DFT results

formula & space group & system & theory & remark & result & lab value \\
\hline
trigonal ordered Mg0.5Cd0.25Zn0.25O & P3m1, No. 156 & neutral Mg-site vacancy (site 2 of 2), periodic cell with 32 atoms & HSE06 & - & computed widest gap in the density of states around EF 1.365 eV; computed energy separation between the highest filled and lowest empty states 0.523 eV; cell spin magnetic moment 2 μ_B; maximum site-projected spin moment 0.518 μ_B & - \\
rhombohedral Y2O3 (yttrium sesquioxide) & R-3c, No. 167 & neutral interstitial H, periodic cell with 30 atoms & HSE06@PBE & doubtful & computed widest gap in the density of states around EF 2.607 eV & undoped Y2O3 (bixbyite, Ia-3): band gap 5.5 eV \\
rhombohedral C2 Si1 Ti1 & R3m, No. 160 & B-for-C substitution (next to 1 Si and 3 Ti), 1 out of 14 & PBEsol & - & computed widest gap in the density of states around EF 0.777 eV; computed energy separation between the highest filled and lowest empty states 0.000 eV & - \\
cubic CdAl2Se4 (cadmium aluminum selenide) & Fd-3m, No. 227 & - & r2SCANh & - & computed widest gap in the density of states around EF 2.695 eV; computed energy separation between the highest filled and lowest empty states 2.695 eV & CdAl2Se4 (I-4): band gap 3.08 eV (13 K, optical energy gap) \\
NbCl4 & C2/m & Se substituting for Cl (site 1 of 3), 1 in 24 & vdW-DF-cx & - & computed widest gap in the density of states around EF 0.804 eV; computed energy separation between the highest filled and lowest empty states 0.136 eV & - \\
rhombohedral Zn3InGaO6 (zinc indium gallium oxide) & R3m, No. 160 & - & r2SCAN & - & computed widest gap in the density of states around EF 1.541 eV; computed energy separation between the highest filled and lowest empty states 1.541 eV & Zn3InGaO6 (amorphous): optical gap 2.95 eV (298 K, nominal target composition, film Zn content differs, Tauc plot) \\
CdZnSSe & P3m1 & - & PBE & - & computed widest gap in the density of states around EF 0.593 eV; computed energy separation between the highest filled and lowest empty states 0.593 eV & Cd0.5Zn0.5S0.5Se0.5 (wurtzite, P63mc): band gap 2.43 eV (film, 300 K, optical transmission) \\
orthorhombic Ca2SnO4 (dicalcium stannate) & Pbam, No. 55 & Bi-for-Sn substitution, 1 out of 4 & LDA & - & computed widest gap in the density of states around EF 1.297 eV; computed energy separation between the highest filled and lowest empty states 0.000 eV & undoped Ca2SnO4 (Pbam): band gap 5.05 eV \\
tetragonal ordered Zr0.5Hf0.5O2 & P-4m2, No. 115 & Ta-for-Hf substitution, 1 out of 4 & r2SCAN & - & computed widest gap in the density of states around EF 4.040 eV; computed energy separation between the highest filled and lowest empty states 0.000 eV & - \\
tetragonal BaSnF4 (barium tin tetrafluoride) & P4/nmm, No. 129 & In-for-Sn substitution, 1 out of 4 & HSE06@PBE & - & computed widest gap in the density of states around EF 1.577 eV; computed energy separation between the highest filled and lowest empty states 1.396 eV; cell spin magnetic moment 1 μ_B; maximum site-projected spin moment 0.254 μ_B & - \\
monoclinic ordered Ta1.5Nb0.5O5 & Cm, No. 8 & - & PBE0@PBE & - & computed widest gap in the density of states around EF 4.427 eV; computed energy separation between the highest filled and lowest empty states 4.427 eV & - \\
monoclinic ordered AlP0.375As0.625 & Cm, No. 8 & neutral As-site vacancy (site 1 of 5), periodic cell with 32 atoms & PBE & - & computed widest gap in the density of states around EF 0.354 eV; computed energy separation between the highest filled and lowest empty states 0.000 eV & - \\
monoclinic ordered Ge0.1875Si0.8125 & Cm, No. 8 & neutral interstitial H, periodic cell with 32 atoms & GFN1-xTB (tight binding) & - & computed widest gap in the density of states around EF 0.360 eV; computed energy separation between the highest filled and lowest empty states 0.000 eV & - \\
rhombohedral Au3 Nb1 S1 Se3 & R3m, No. 160 & Mo-for-Nb substitution, 1 out of 4 & r2SCAN & - & computed widest gap in the density of states around EF 0.579 eV; computed energy separation between the highest filled and lowest empty states 0.000 eV & - \\
rhombohedral ordered Sn1.5Ge1.5N4 & R-3m, No. 166 & - & HSE06@PBE & - & computed widest gap in the density of states around EF 2.013 eV; computed energy separation between the highest filled and lowest empty states 2.013 eV & - \\
rhombohedral Cd1 Pb3 Se2 Te2 & R-3m, No. 166 & neutral Se-on-Pb antisite defect (next to 6 Se), periodic cell with 32 atoms & PBE0 & - & computed widest gap in the density of states around EF 1.449 eV; computed energy separation between the highest filled and lowest empty states 1.449 eV & - \\
monoclinic ordered Sn0.5GeSi1.5N4 & C2, No. 5 & In-for-Si substitution (site 2 of 2), 1 out of 6 & HSEsol & - & computed widest gap in the density of states around EF 1.958 eV; computed energy separation between the highest filled and lowest empty states 1.091 eV; cell spin magnetic moment 1 μ_B; maximum site-projected spin moment 0.425 μ_B & - \\
rhombohedral ordered PbTe0.5S0.5 & R-3m, No. 166 & -1.5% in-plane biaxial strain, (0001)-oriented (pseudocubic {111}) & HSE06 & - & computed widest gap in the density of states around EF 0.995 eV; computed energy separation between the highest filled and lowest empty states 0.995 eV & - \\
tetragonal ordered AlAs0.5Sb0.5 & P-4m2, No. 115 & - & PBE+D3(BJ) & - & computed widest gap in the density of states around EF 1.165 eV; computed energy separation between the highest filled and lowest empty states 1.165 eV & - \\
ScAlN2 & P3m1 & - & PBE & - & computed widest gap in the density of states around EF 2.863 eV; computed energy separation between the highest filled and lowest empty states 2.863 eV & - \\
trigonal Cs4Au6S5 (cesium gold sulfide) & P31m, No. 157 & Ba-for-Cs substitution (15-fold site), 12.5% Ba-doped & PBE+D3 & - & computed widest gap in the density of states around EF 2.243 eV; computed energy separation between the highest filled and lowest empty states 0.000 eV & - \\
defect chalcopyrite zinc gallium sulfide & I-4, No. 82 & - & HSE06@PBE & - & computed widest gap in the density of states around EF 3.465 eV; computed energy separation between the highest filled and lowest empty states 3.465 eV & - \\
trigonal Ge2 Sb1 Sc1 Te5 & P3m1, No. 156 & - & LDA & - & computed widest gap in the density of states around EF 0.393 eV; computed energy separation between the highest filled and lowest empty states 0.393 eV & - \\
trigonal ordered SnS1.5Se0.5 & P3m1, No. 156 & Ge-for-Sn substitution (next to 3 S and 3 Se), 1 out of 8 & PBE+D3(BJ) & - & computed widest gap in the density of states around EF 0.422 eV; computed energy separation between the highest filled and lowest empty states 0.422 eV & - \\